Calculated properties

[r2SCAN shifted to the HSE06 gap] cesium lead tantalum oxide (Cs2PbTa2O7) (No. 44): refractive index at 589 nm for light polarized along a = 2.11, refractive index at 589 nm for light polarized along b = 2.14, refractive index for 589 nm light polarised parallel to the c-axis = 2.10
[r2SCAN] intermetallic Ba3LaIn4 (No. 123): bulk modulus = 29 GPa
[r2SCAN+rVV10] Nd2TeS2 (No. 164): average QTAIM atomic volume of Nd = 20.1 Å3, average QTAIM atomic volume of Te = 44.3 Å3, average QTAIM atomic volume of S = 29.6 Å3
[r2SCAN shifted to the HSE06 gap] lutetium tantalum oxide (LuTaO4) (No. 14): refractive index in the long-wavelength limit = 2.09, electronic part of the relative permittivity (ε_el) = 4.36, index of refraction n for 589 nm light = 2.13, Δn(λ → ∞) = 0.064, birefringence at a wavelength of 589 nm = 0.070, Abbe number V_d = 37; vs observed: LuTaO4 (M'-type fergusonite, P2/a, P2/c): electronic permittivity 4.18 (ceramic, 300 K, infrared reflectivity fit)
[r2SCAN] intermetallic Ti3Bi2 (No. 166): atomic volume = 21.6 Å³/atom
[r2SCAN] Y2CuSi (Amm2): Y-4d N(E_F) per eV per Y atom = 0.95, Cu-3d N(E_F) per eV per Cu atom = 0.12, Si-3p N(E_F) per eV per Si atom = 0.20
[r2SCAN] Ca2Pd3O8 (C2/m): E_hull = 5 meV/atom, atomization energy per atom = 4.44 eV/atom, calculated density = 5.29 g/cc
[r2SCAN] intermetallic Pd2AuAl2 (No. 127): DOS at E_F with SOC = 0.29 per eV per atom
[r2SCAN] intermetallic Ag3Al4 (No. 166): Bader partial charge averaged over Ag sites = -0.58 e, Bader partial charge averaged over Al sites = 0.43 e
[r2SCAN] neodymium holmium sulfide (NdHo3S6) (No. 11): Pugh's ratio B/G = 2.10, longitudinal wave velocity = 4.67 km s⁻¹, transverse wave speed c_T = 2.52 km s⁻¹, Debye sound velocity v_D = 2.81 km s⁻¹, θ_D = 293 K, amorphous limit of the lattice thermal conductivity = 0.66 W/(m K)
[r2SCAN] Ag2TeO4 (No. 15): E(VB) − E(VB−1) = 0.00 eV
[r2SCAN] TiTaW14 (Cmmm): ħω_p = 5.86 eV, root mean square (RMS) electron velocity on the Fermi surface = 7.69 ×10⁵ m/s, resistivity–mean free path product (ρλ) = 12.1 ×10⁻¹⁶ Ω m², minimum unscreened plasma frequency = 5.70 eV, Drude plasma energy (maximum over directions) = 5.95 eV, ρλ along the most favorable axis = 11.7 ×10⁻¹⁶ Ω m²